Simulation summary

monoclinic intermetallic Ni$_{7}$Al$_{3}$ [C2/m], neutral vacant aluminum site (next to 2 Al and 10 Ni), 30-atom supercell, Ni-rich conditions
functional: r²SCAN+rVV10
formation enthalpy: 1.8 eV

trigonal Ta$_{2}$TiSiC$_{4}$ [P3m1]
functional: r²SCAN+SOC
N(E) within ~0.2 eV of E$_{F}$: 0.405 states/eV per atom

rhombohedral SrMg$_{2}$V$_{2}$O$_{8}$ (strontium magnesium vanadium oxide) [R3m]
functional: PET-OMat-S (machine-learned potential)
V/N: 13 Å3/atom

tetragonal AuGa$_{2}$Se$_{4}$ (gold gallium selenide) [P$\bar{4}$2m], neutral vacant gallium site, 28-atom supercell
functional: SG4
N(E) within ~0.4 eV of E$_{F}$: 0.379 states/eV per atom

orthorhombic barium magnesium fluoride [Cmc2$_{1}$], zinc substitutional on magnesium, site fraction 1/4
functional: MS-PBEl
calculated maximum bandgap in the neighbourhood of the Fermi energy: 6.576 eV
calculated HOMO-LUMO energy gap ΔE$_{HL}$: 6.576 eV
measured: undoped BaMgF4 (Cmc21): optical gap = 9.5 eV (absorption onset from transmission and excitation spectra)

TiNiSi-type MnNiGe(010), slab thickness = 5.4 Å
functional: N12
magnetization M: 1.2 μ_B/atom

rhombohedral intermetallic HfPd$_{3}$(0001) [R$\bar{3}$m], slab thickness = 11.5 Å
functional: PET-MAD-S 1.6 (machine-learned potential)
surface energy σ: 1.8 J m-2

AlB2-type CrB2 [P6/mmm], (10-11) surface, 9.6 Å film
functional: PBEsol
mean nearest-neighbor separation: 1.838 Å
film thickness t from the outermost nuclear positions: 8.254 Å
shortest nearest-neighbor distance: 1.647 Å